Calculated properties

1. orthorhombic TiGe2 in Immm, #71, (0 1 0) surface plane, d_slab = 3.5 Å: optB86b-vdW (remark: doubtful: it includes the strain energy of another functional's geometry) surface energy γ 1.22 J/m2
2. tetragonal MnFe in P4/mmm, #123, (1 1 0) surface plane, d_slab = 3.4 Å: DFT (PBEsol) (remark: doubtful) surface energy γ 3.72 J/m2
3. monoclinic Mo2Te3S in Cm, #8, 2D form, 1-layer: DFT-LDA (remark: doubtful) ionization energy 5.45 eV
4. orthorhombic LaLuAl2O6 in Imm2, #44: DFT (PBEsol) (remark: doubtful) hole effective mass (harmonic mean over directions) 0.978 m_e
5. B1 CeS, (1 1 0) surface plane, d_slab = 4.0 Å: DFT (PBE) (remark: doubtful) density of states N(E) averaged over approximately EF ± 0.2 eV 5.106 states/eV per atom
6. monoclinic Hf3S5Se in Cm, #8: optB88-vdW hole effective mass (harmonic mean over directions) 0.431 m_e
7. trigonal SiGe in P3m1, #156, (11-20) surface plane, slab thickness 7.8 Å, H-passivated: DFT (PBE) ionization energy 4.58 eV
8. tetragonal Cd2SeTe in P-4m2, #115, neutral Se vacancy (V_Se), 32-atom cell, chemical potentials of the pure elements: DFT (PBE) energy of formation 2.54 eV
9. MnC2O6 in P21/c, sheet, 1 layer: LDA+U ionization energy 8.62 eV
10. tetragonal Ti2NbN3 in I4/mmm, #139: PET-OMat-S (machine-learned potential) volume per atom 10.2 Å^3/atom
11. monoclinic Ni3Sn2Sb2 in C2/m, #12, (0 0 1) surface plane, d_slab = 15.1 Å: DFT-LDA vacuum work function 4.43 eV
12. trigonal W2S3Se in P3m1, #156, substitutional Cl on the Se site (Cl_Se), 1/4 substitution: PET-OMat-S+D3(BJ) (machine-learned potential) substitution energy 0.18 eV
13. LiGe2N3 in Cmc21, neutral N vacancy (3-fold site), 36-atom cell, from the pure elements: SevenNet-l3i5 (machine-learned potential) energy of formation 2.16 eV
14. cubic AlIn3P4 in P-43m, #215: HSE06 hybrid DFT (remark: doubtful: it includes the strain energy of another functional's geometry) energy relative to the composition-weighted average of InP and AlP in their F-43m forms 8.449 meV atom⁻¹
15. hexagonal-diamond Ge in P6_3/mmc, #194, (0001) surface plane, slab thickness 13.2 Å, H-passivated: DFT (PBEsol) EA 4.19 eV
16. orthorhombic TaNbWC3 in Imm2, #44: DFT (PBE) ΔEf -0.37 eV per atom
17. monoclinic AgAlSSe in Cc, #9, (0 1 0) surface plane, d_slab = 4.2 Å: DFT (PBE) EA 3.49 eV
18. cubic MnV in Pm-3m, #221, (1 1 0) surface plane, d_slab = 8.0 Å: DFT (PBEsol) (remark: doubtful) surface energy γ 3.45 J/m2
19. AuCuSb2 in P-3m1, (10-10) surface, 11.1 Å film: PET-OMat-S (machine-learned potential) surface energy γ 0.34 J/m2
20. fcc Ni, substitutional Mn (Mn_Ni), 1/27 substitution: SevenNet-l3i5 (machine-learned potential) substitution energy -0.52 eV
21. monoclinic Au2P3 in C2/m, #12, substitutional Pd on the Au site (Pd_Au) (2-fold site), 1/12 substitution: r2SCAN meta-GGA substitution energy 0.09 eV
22. B2 CoAl in Pm-3m, (110) surface, 8.0 Å film: DFT (PBEsol) vacuum work function 4.95 eV
23. monoclinic Li4GeSiS6 in Cm, #8, substitutional Zn on the Li site (Zn_Li) (site 2 of 2), 1/12 substitution: HSE06@PBE calculated widest band gap in the vicinity of the Fermi level 1.854 eV, calculated HOMO-LUMO gap 0.884 eV, total spin moment per cell 0.999 μ_B, maximum local spin moment 0.159 μ_B
24. orthorhombic CdSb in Pbca, #61, (0 1 0) surface plane, d_slab = 12.4 Å: LAK ionization energy 4.58 eV
25. monoclinic ZrTi3Si4 in Pm, #6: r2SCAN meta-GGA (remark: doubtful: it includes the strain energy of another functional's geometry) ΔEf -0.82 eV per atom
26. FeOCl-type ZrNBr, 2D form, 1-layer: HSE06@PBE calculated Eg (direct) 3.149 eV
27. hexagonal BAs in P6_3/mmc, #194, 2D form, 4-layer: DFT-LDA (remark: doubtful) vacuum work function 5.19 eV
28. orthorhombic NbWS4 in Pmma, #51, 2D form, 1-layer: r2SCAN+D3(BJ) cleaving energy 0.47 J/m2
29. orthorhombic Al4P3Sb in Amm2, #38, neutral Sb antisite on the Al site (Sb_Al) (next to 2 P and 2 Sb), supercell of 32 atoms: DFT-LDA maximum local spin moment 0.000 μ_B
30. ZrSSe in P63mc: DFT (PBE) calculated VBM–CBM gap 0.00 eV [experiment: ZrSSe (alloy, P-3m1): band gap 1.32 eV (optical absorption)]
31. alpha-Sn in Fd-3m, #227, (1 1 0) surface plane, slab thickness 9.4 Å, H-passivated: DFT (PBE) calculated Eg (direct) 0.316 eV [experiment: bulk Sn (α, Fd-3m): band gap 0.0 eV (300 K)]
32. NiAl4 in I4/m, (001) surface, 7.7 Å film: DFT (PBE) mean distance to the closest neighbouring atom 2.470 Å, slab thickness between the outermost nuclei 6.777 Å, minimum interatomic distance 2.416 Å